| formula | space group | functional | heat of formation [eV per atom] | lab value |
|---|---|---|---|---|
| Co4ZrScSi4 | P4/mmm | r²SCAN | -0.73 | - |
| Pb2IBr2Cl | Pmc2_1 | r²SCAN+rVV10 | -1.07 | - |
| CuCaO2 | P4/mmm | r²SCAN | -2.00 | - |
| Ba2InO3F | I4mm | r²SCAN+rVV10 | -2.87 | - |
| SrHgS2 | C2/m | PBEsol | -1.13 | - |
| Hf2Ac3N6 | I4/mmm | r²SCAN | -1.56 | - |
| Na2S | P63/mmc | r²SCAN+rVV10 | -1.19 | Na2S (Fm-3m): formation enthalpy = -373.2 kJ/mol (298 K) |
| Pb2K2S3 | I2_13 | PBEsol | -0.77 | - |
| Ca3SbI3 | Pm-3m | r²SCAN+rVV10 | -1.65 | - |
| Rh3ScH4 | Pm-3m | r²SCAN | -0.38 | - |
| CuCsF6 | R-3 | r²SCAN+rVV10 | -1.69 | - |
| In3Zr | Pm-3m | r²SCAN | -0.28 | - |
| TlRbH2S2 | Pm | HSE06 | -0.55 | - |
| TiAl3-type Pt3Ta | - | r²SCAN | -0.76 | - |
| GaPdLu | Pnma | r²SCAN | -0.92 | - |
| Al3WB8 | Cmmm | r²SCAN | -0.06 | - |
| AlGaSe3 | Cmc2_1 | HSE06+D3 | -0.84 | - |
| CsCl-type ZnLa | - | r²SCAN | -0.33 | formation enthalpy = -60 kJ/mol (give or take 0.053, at 298 K, by solution calorimetry in tin) |
| TcLi4O5 | I4/m | HSE06 | -1.79 | - |
| W4CsS8 | P-6m2 | r²SCAN+rVV10 | -0.92 | - |
| ordered Ga0.4Al0.6 | P4/mmm | r²SCAN | 0.04 | - |
| HfTi3N4 | Pm-3m | r²SCAN | -1.90 | - |
| TlAuCl4 (thallium tetrachloroaurate) | P4/mcc | r²SCAN+rVV10 | -0.73 | - |
| Be2OsSi | F-43m | HSE06 | 0.01 | - |
| GeAs2Te4 | R-3m | optB86b-vdW | -0.03 | - |
| HfZrN2 | R-3m | r²SCAN | -1.94 | - |
| thallium cadmium fluoride fluoroperovskite | Pm-3m | r²SCAN | -2.25 | - |
| InBaAsO | Cmc2_1 | r²SCAN | -1.58 | - |
| NiHfK2As2 | P-4m2 | r²SCAN+rVV10 | -0.67 | - |
| CaCuSi | P63/mmc | r²SCAN+rVV10 | -0.42 | - |
| PtMo3 | P2_1/m | r²SCAN | -0.13 | - |
| W3O12B2 | P2 | r²SCAN | -2.34 | - |